Calculated properties

| compound | space group | measured | method | volume [Å^3/atom] |
|---|---|---|---|---|
| triclinic C9H12N4O4S | #2 | - | r2SCAN+rVV10 | 9.6 |
| monoclinic La6Ga2N | #12 | - | r2SCAN | 28.6 |
| trigonal BaCaPt2As2 | #164 | - | r2SCAN | 23.6 |
| hexagonal ZrTiB4 | #191 | - | r2SCAN | 9.4 |
| TiCoRhGa | F-43m | - | r2SCAN | 13.3 |
| orthorhombic Sc8Co2In | #44 | - | r2SCAN | 20.9 |
| trigonal MgZn2F6 | #162 | - | r2SCAN | 11.1 |
| Ti5Sn3B | P63/mcm | - | r2SCAN | 17.1 |
| Sm2Mo3O12 | C2/c | - | r2SCAN | 14.0 |
| Cu2TaSe4 | P-42m | - | r2SCAN+rVV10 | 24.1 |
| orthorhombic LaRhGa2 | #65 | - | r2SCAN | 20.8 |
| cubic VIrAl2 | #225 | - | r2SCAN | 14.0 |
| hexagonal Fe3GaGe2 | #191 | - | r2SCAN | 14.5 |
| monoclinic Ni2CoS6 | #12 | - | r2SCAN+rVV10 | 16.4 |
| monoclinic RaSr2OsO6(O2) | #10 | - | r2SCAN | 14.1 |
| orthorhombic C5H9NO3S | #19 | volume = 9.76 Å³/atom (298 K, diffraction) | r2SCAN+rVV10 | 8.9 |